SevenNet-0 (machine-learned potential) run on BiAl3O6 [C2] finished: atomic volume = 14.2 Å3/atom
r2SCAN run on Mg2TaN3 [Cmc21] finished: atomic volume = 13.2 Å3/atom
r2SCAN+SOC run on tetragonal Pt8CuAg [P4/m] finished: atomic volume = 15.1 Å3/atom
r2SCAN run on orthorhombic Cu3AgIn3Sn [Pmm2] finished: atomic volume = 18.6 Å3/atom
r2SCAN run on monoclinic Ga3InAs3Sb [Cm] finished: atomic volume = 25.7 Å3/atom
r2SCAN run on tetragonal Ti2WCr3 [P4/mmm] finished: atomic volume = 14.3 Å3/atom
rigid-ion Morse (force field) run on SnO2 [Fd-3m] finished: atomic volume = 15.1 Å3/atom [lab value: SnO2 (P42/mnm): volume = 11.97 Å³/atom (diffraction)]
rev-vdW-DF2 run on Bi2TeSe3Cl8 [P1] finished: atomic volume = 30.5 Å3/atom
MEAM (force field) run on tetragonal Pt5Al [P4/mmm] finished: atomic volume = 14.8 Å3/atom
r2SCAN run on Ta4NiPt3Si4 [P-43m] finished: atomic volume = 17.0 Å3/atom
PBEsol run on monoclinic In2GaBi3 [P2/m] finished: atomic volume = 27.3 Å3/atom
HSE06 run on monoclinic Ca2LaInSe3S [Pm] finished: atomic volume = 27.8 Å3/atom
HSE06 run on monoclinic Cd4Hg2Se5Te [Cm] finished: atomic volume = 30.2 Å3/atom
r2SCAN run on tetragonal CoMg3In [P4/mmm] finished: atomic volume = 22.2 Å3/atom
WC run on GaAlO3 [R3c] finished: atomic volume = 9.3 Å3/atom
r2SCAN+D4 run on monoclinic Zn3Se2Te [Cc] finished: atomic volume = 24.3 Å3/atom
PBEsol run on orthorhombic Ni6In2Sn3Sb [Pmm2] finished: atomic volume = 16.8 Å3/atom
HSE06 run on Cd3HgSe4 [Pmn21] finished: atomic volume = 29.1 Å3/atom
PET-MAD-S 1.6 (machine-learned potential) run on Ti2Cu [Fmmm] finished: atomic volume = 15.2 Å3/atom
HSE06 run on monoclinic LaGe [P2_1/m] finished: atomic volume = 26.9 Å3/atom [lab value: LaGe (Cmcm): volume = 26.46 Å³/atom (diffraction)]
HSE06 run on monoclinic Cu4C4N4TeSeS2 [Cm] finished: atomic volume = 20.1 Å3/atom
PBEsol run on rhombohedral Eu2IrPt3 [R-3m] finished: atomic volume = 18.5 Å3/atom
r2SCAN+rVV10 run on Ti2CoNi3Al10 [Amm2] finished: atomic volume = 13.5 Å3/atom
SevenNet-0 (machine-learned potential) run on cubic Mn12Ge2SnSi [Fm-3] finished: atomic volume = 12.0 Å3/atom
r2SCAN run on tetragonal Ta2Nb [I4/mmm] finished: atomic volume = 18.0 Å3/atom
r2SCAN run on trigonal In2Sn7 [P-31m] finished: atomic volume = 27.3 Å3/atom
HSE06 run on orthorhombic KCO2H [Cmcm] finished: atomic volume = 14.3 Å3/atom
SevenNet-0 (machine-learned potential) run on Cr3Pd [Pm-3n] finished: atomic volume = 12.8 Å3/atom
MACE-MPA-0+D3(BJ) (machine-learned potential) run on cubic GaN finished: atomic volume = 11.4 Å3/atom [lab value: GaN (P63mc): volume = 11.52 Å³/atom (diffraction)]
HSE06 run on YInGaN3 [P21] finished: atomic volume = 14.6 Å3/atom
PBEsol run on triclinic InGa5PAs5 [P1] finished: atomic volume = 23.1 Å3/atom
vdW-DF3-opt1 run on orthorhombic Na3LiS4 [C222] finished: atomic volume = 26.1 Å3/atom